We ran PBEsol on the (010) surface of InGaAlP3 in Imm2 (6.0 Å film) and found that its CBM depth below vacuum is 4.94 eV.
When an ultrathin sheet of hafnium tin zirconium oxide HfSnZr2O8 is calculated with PBEsol, the CBM depth below vacuum is 5.26 eV.
Experimentally, Bi2Te3 (R-3m) has an electron affinity of 5.2 eV. When an ultrathin sheet of bismuth telluride Bi2Te3 in R-3m (1-layer slab) is calculated with optB88-vdW, the CBM depth below vacuum is 4.53 eV.
In the lab, the (110) surface of ZnS (F-43m) shows an electron affinity of 3.8 eV ((110) face, photoemission ionisation energy minus band gap). When a zinc-blende ZnS(110) slab in F-43m (thickness t = 15.4 Å) is calculated with r2SCAN, the CBM depth below vacuum is 3.45 eV.
When a GeSiCSn(11-20) slab in R3m (thickness t = 3.7 Å) is calculated with PBE, the CBM depth below vacuum is 4.04 eV.
When an ultrathin sheet of TlGaSeTe in R3m (1-layer slab) is calculated with r2SCAN+D3(BJ) (remark: doubtful), the CBM depth below vacuum is 3.70 eV.
We ran LDA on an ultrathin sheet of Sn2GeSe6 in P-31m (3 monolayers) and found that its CBM depth below vacuum is 5.75 eV.
We ran HSE06@PBE on a (11-20)-oriented surface of gallium aluminum phosphide GaAl2P3 in P3m1 (thickness t = 7.8 Å) and found that its CBM depth below vacuum is 4.01 eV.